Simulation summary

| formula | space group | case | functional | remark | calculated band gap [eV] | expt. |
|---|---|---|---|---|---|---|
| anatase hafnium dioxide | - | - | HSE06@PBE | - | 6.29 | HfO2 (amorphous): band gap 5.7 eV (electron energy loss spectroscopy) |
| rhombohedral ordered Sn₀.₅Ge₀.₅Se | R3̄m, no. 166 | uniaxial ε_[11̄00] = +1.5%, ε_⊥ = 0 | DFT-PBEsol | - | 0.00 | - |
| α-PbO2-type titania | - | - | DFT (LDA) | - | 2.52 | TiO2 (Pbcn): band gap 3.18 eV (powder, nanostructure, valence-loss EELS and UV-VIS diffuse reflectance) |
| rhombohedral Sb₂STe₂ | R3m, no. 160 | +0.75% equibiaxial strain in (0001) | HSE06@PBE | - | 0.58 | - |
| monoclinic CdZnW₂O₈ | P2, no. 3 | -1.2% uniaxial strain parallel to [100] | PBE0@PBE | - | 5.38 | - |
| tetragonal ordered Sn₀.₁₂₅Ge₀.₁₂₅Si₀.₇₅ | P4̄2m, no. 111 | P = 3 GPa | DFT-PBE | doubtful: so small a gap may close between the k-points | 0.08 | - |
| rhombohedral La₂Au₄AgPb | R3̄m, no. 166 | -3% equibiaxial strain in (101̄0) | DFT-PBE | - | 0.00 | - |
| 2H-gallium(III) phosphide | - | - | GW (G₀W₀@PBE) | - | 2.15 | GaP (P63mc): band gap 2.19 eV (nanostructure, film, 10 K, photoluminescence excitation) |